Simulation summary

Task: estimate the DFT (PBEsol) result for tetragonal Ag2Bi2ZrO4Se2 (#139) (+0.75% biaxial strain parallel to (001)) (remark: doubtful).
Answer: extinction coefficient at 589 nm 0.810

Q: What does DFT (PBEsol) give for Mg2SnSiAs4 (I-4) (-2% biaxial strain in the (100) plane)?
A: The theoretical band gap is 1.09 eV.

Q: What does DFT (PBEsol) give for rhombohedral Mg2RhCuO6 (#146) (under uniaxial strain of +3% in the [11-20] direction) (remark: doubtful: the average over energy may be far from the value at the Fermi level itself, and can even change the other way)?
A: The density of states within about 0.2 eV of the Fermi level is 0.666 states/eV per atom.

Q: What does r2SCAN+rVV10 give for SbSiSe (P4/nmm)?
A: The density is 5.643 g/cm³, the mean distance to the nearest neighbour is 2.768 Å, the lattice constant a is 3.639 Å, the lattice constant c is 10.17 Å and the mean distance from the Sb site to its 8 nearest neighbours is 2.961 Å.

Task: estimate the MACE-MPA-0 (machine-learned potential) result for cubic FeRu7 (#225).
Answer: bulk modulus 283 GPa

Q: What does hybrid DFT (HSE06) give for CrWTiHf2N5 (Imm2) (remark: doubtful: the k-mesh, or the interpolation on it, may be too coarse)?
A: The net moment is 0.13 μB/atom.

Q: What does DFT (LDA) give for cubic Ba2NiOsO6 (#225)?
A: The net moment is 0.34 μB/atom.
When Ba2NiOsO6 (P-3m1) is measured, the saturation moment per atom is 0.071 μB (powder, 5 K, SQUID isothermal magnetization).

Q: What does MACE-MPA-0 (machine-learned potential) give for cubic RbFeCl3 (#221)?
A: The bulk modulus is 41 GPa.

Q: What does DFT (LDA) give for monoclinic Li4CdN2 (#12)?
A: The transverse speed of sound in a polycrystal is 3.493 km/s and the elastic Debye temperature is 525.3 K.

Q: What does HSE12 give for Pb5ZnSe6 (C2/m)?
A: The theoretical band gap is 1.27 eV.

Q: What does hybrid DFT (HSE06) give for LiZrNO (Pmmn)?
A: The theoretical smallest direct gap is 2.936 eV.

Task: estimate the BEEF-vdW result for tetragonal Mn4AuSn5 (#123).
Answer: net moment 1.09 μB/atom

Q: What does DFT (LDA) give for tetragonal SnS (#139)?
A: The density of states within about 0.2 eV of the Fermi level is 0.082 states/eV per atom.

Q: What does SevenNet-l3i5 (machine-learned potential) give for tetragonal CaAl2Sb (#123)?
A: The energy of formation is -0.26 eV/atom.

Q: What does DFT (PBEsol) give for orthorhombic Mn3Cu (#59) (under uniaxial strain of -2.25% in the [001] direction) (remark: doubtful)?
A: The net moment is 0.21 μB/atom.

Task: estimate the hybrid DFT (HSE06) result for In7P5As2 (I-4m2).
Answer: theoretical band gap 1.06 eV

Task: estimate the hybrid DFT (HSE06) result for monoclinic Y3Sc3AsS5 (#8).
Answer: density of states within about 0.4 eV of the Fermi level 0.371 states/eV per atom

Q: What does DFT (r2SCAN) give for hexagonal RbKInSb (#187)?
A: The density of states within about 0.2 eV of the Fermi level is 0.499 states/eV per atom.

Task: estimate the PET-OMat-S (machine-learned potential) result for tetragonal Ba2BiH (#129).
Answer: shear modulus (Hill average) 18.25 GPa, Young's modulus (Hill average) 44.81 GPa, elastic constant C11 53.79 GPa, elastic constant C12 14.77 GPa, elastic constant C13 11.35 GPa and elastic constant C33 64.71 GPa

Task: estimate the r2SCAN+D3(BJ) result for HfNbPtS6 (P3m1).
Answer: lattice constant a 3.513 Å, lattice constant c 16.96 Å, density 6.034 g/cm³, mean distance to the nearest neighbour 2.464 Å, shortest distance from Hf to its first shell of neighbours 2.511 Å and longest distance from Hf to its first shell of neighbours 2.512 Å

Task: estimate the DFT (LDA) result for monoclinic ordered Sr3As1.5P0.5 (#8).
Answer: mean electron mass 0.16 m_e

Task: estimate the hybrid DFT (HSE06) result for Be3HgZn3S7 (R3m).
Answer: lattice constant a 3.694 Å, lattice constant c 64.58 Å, density 4.231 g/cm³ and mean distance to the nearest neighbour 2.202 Å

Task: estimate the r2SCAN+D3(BJ) result for Hf3TiSe8 (R-3m) (on the lattice of Hf3TiS8).
Answer: mean distance to the nearest neighbour 2.574 Å and mean distance from the Se site to its 3 nearest neighbours 2.596 Å

Task: estimate the r2SCAN+rVV10 result for InGa5N5As (P3m1).
Answer: lattice constant a 3.154 Å, lattice constant c 19.17 Å, density 6.120 g/cm³ and mean distance to the nearest neighbour 2.005 Å